Within rev-vdW-DF2, boron nitride (BN) [P-6m2] (remark: doubtful) is found to have a direction-averaged hole mass m_h (harmonic mean) of 0.922 m_0. A neutral aluminum monovacancy (next to 8 Al and 4 Ga) in ordered Ga₀.₅Al₀.₅ [Pm] (32-site supercell) was studied in DFT-PBEsol, where its density of states within about 0.4 eV of the Fermi energy equals 0.364 states/eV per atom. LaTe3 [Cmcm] was studied in PBE+D4 (remark: doubtful: it includes the strain energy of another functional's geometry), where its formation energy equals -1.11 eV/atom. Within LDA (VWN), a sheet of PtZrS₂Se₂ [Pm] (2-layer) is found to have a calculated minimum vertical band gap of 0.746 eV. Within MACE-MPA-0 (machine-learned potential), Zr₃Hf₂CN₄ [R-3m] is found to have a c44 of 165.4 GPa and an isotropic Poisson ratio (VRH) of 0.258. the ordered Ge₀.₅Si₀.₅O₂ (001) surface [P-42₁m] (5.6 Å thick film) was studied in HSE06@PBE, where its calculated band gap equals 4.72 eV. Within HSE06@PBE, a (010) film of HfZrO4 (about 10 Å thick (on the ordered crystal's own axes), with Se for the outermost O) is found to have a calculated band gap of 3.10 eV. A (001) film of Sn₂Ni₃Cu (thickness ≈ 13 Å, indexed as {001} in the underlying tetragonal cell, Al substituted for the outermost Sn) was studied in DFT-PBE, where its density of states within about 0.2 eV of the Fermi energy equals 0.540 states/eV per atom. Within DFT-PBE, a (010) film of SiO2 (about 9 Å thick, with S for the outermost O) is found to have an ionization potential of 6.06 eV. Substitutional yttrium on the cerium site in Co₂CeSi₂ [I4/mmm] (substituted fraction x = 1/5) was studied in DFT-PBEsol, where its energy of substitution equals -0.56 eV. BiSbSTe₂ [Cm] was studied in PBE+D3, where its cell volume per atom equals 31.2 Å^3/atom. Within DFT-PBE, ordered Hf₀.₅Ti₀.₅GeO₄ [I-4m2] is found to have a cell volume per atom of 11.3 Å^3/atom. ordered Sn₀.₅Ge₀.₅S₀.₇₅Te₀.₂₅ [Pm] was studied in rev-vdW-DF2, where its crystal density equals 5.058 g/cm^3, its mean distance to the closest neighbouring atom equals 2.577 Å, its lattice parameter a equals 4.648 Å, its lattice parameter b equals 3.938 Å, its c equals 10.88 Å and its lattice parameter β (conventional cell) equals 90.94 degrees. Ga₄In₂P₃As₃ [Cm] was studied in DFT-PBE, where its formation energy equals -0.32 eV/atom. Within PBE+D3(BJ), beta-gallium(II) sulfide is found to have a calculated band gap of 1.54 eV. In the lab, GaS (P63/mmc) shows a band gap of 2.5 eV. The (11-20) surface of SnCSi [P3m1] (7.3 Å film) was studied in hybrid DFT (HSE06) (remark: doubtful: the step to a band edge, which was taken from another method's bands, may not hold here), where its calculated band gap equals 0.70 eV. SnGaAg₄Cu₂ [Amm2] was studied in r2SCAN+rVV10, where its cell volume per atom equals 16.1 Å^3/atom. A sheet of Sn3ZnO4 [I4mm] (1 layer) was studied in PBE+D3(BJ) (remark: doubtful), where its conduction band minimum below the vacuum level equals 2.67 eV. Within DFT (r2SCAN), neutral hafnium on the tin site in SnHfO₄ [I4₁md] (24-atom host supercell, chemical potentials taken from the elemental phases) (remark: doubtful) is found to have a formation energy of -6.12 eV. the SnCu₂Ag (11-20) surface [P-6m2] (6.1 Å thick film) was studied in PET-OMAD-S (machine-learned potential) (remark: doubtful: the cells may differ in a second way, such as a distortion that only some of them made, so their differences needn't come from the stated change), where its specific surface energy equals 0.97 J/m2. A neutral Ti-on-Si antisite in TiSiO4 [Cmmm] (24-atom cell) was studied in DFT-PBEsol, where its average outward breathing displacement of the defect's nearest neighbours equals 0.116 Å and its maximum host-atom displacement equals 0.149 Å. The (111) surface of Cu3Ni [Pm-3m] (6.1 Å film) was studied in EAM (force field), where its specific surface energy equals 2.20 J/m2. α-germanium selenide [Pnma] was studied in rev-vdW-DF2, where its lattice parameter a equals 11.08 Å, its lattice parameter b equals 3.897 Å, its c equals 4.373 Å, its crystal density equals 5.333 g/cm^3, its mean distance to the closest neighbouring atom equals 2.584 Å and its average layer-to-layer distance equals 5.539 Å. Measurements on it find a = 10.84 Å (orthorhombic layered alpha phase, powder, Pnma setting, X-ray diffraction reference card, on the paper's own axes) and a density of 5.6 g/cm³ (orthorhombic, 298 K). cubic perovskite KZnF3 [Pm-3m] was studied in vdW-DF-C09 (remark: doubtful), where its direction-averaged hole mass m_h (harmonic mean) equals 1.101 m_0. ordered HfSn₀.₅Si₀.₂₅Ge₀.₂₅O₄ [P-4m2] was studied in MACE-MPA-0+D3(BJ) (machine-learned potential), where its cell volume per atom equals 12.3 Å^3/atom. GeCr2SiTe6 [R3] was studied in HSEsol, where its calculated band gap equals 0.49 eV. Neutral germanium on the carbon site in Si₄Ge₃C [P-43m] (32-atom host supercell, chemical potentials taken from the elemental phases) was studied in DFT (LDA), where its formation energy equals -1.63 eV. ordered W₀.₈₇₅Mo₀.₁₂₅ [P-4m2] was studied in PET-OMat-S (machine-learned potential), where its cell volume per atom equals 16.4 Å^3/atom. Within DFT-PBE, the FeNi (100) surface [C2/m] (4.1 Å thick film) is found to have a net magnetization of 1.76 μ_B/atom. Substitutional mercury on the indium site (site 1 of 3) in ordered In₀.₆Al₀.₄As₀.₂P₀.₈ [P1] (substituted fraction x = 1/9) was studied in DFT-PBE, where its lattice parameter a equals 4.098 Å, its lattice parameter b equals 5.818 Å, its c equals 10.87 Å, its mean dopant-site bond length (CN = 4) equals 2.570 Å and its ΔV/V (per-atom volumes) equals -0.211 %. Within DFT (LDA), the (001) surface of rock-salt InN [Fm-3m] (9.3 Å film) is found to have a specific surface energy of 1.04 J/m2. Substitutional cadmium on the gallium site in In₂Al₃GaN₆ [P3m1] (substituted fraction x = 1/4) was studied in DFT-PBE, where its lattice parameter a equals 3.294 Å, its c equals 16.23 Å, its mean dopant-site bond length (CN = 4) equals 2.205 Å and its ΔV/V (per-atom volumes) equals 1.272 %.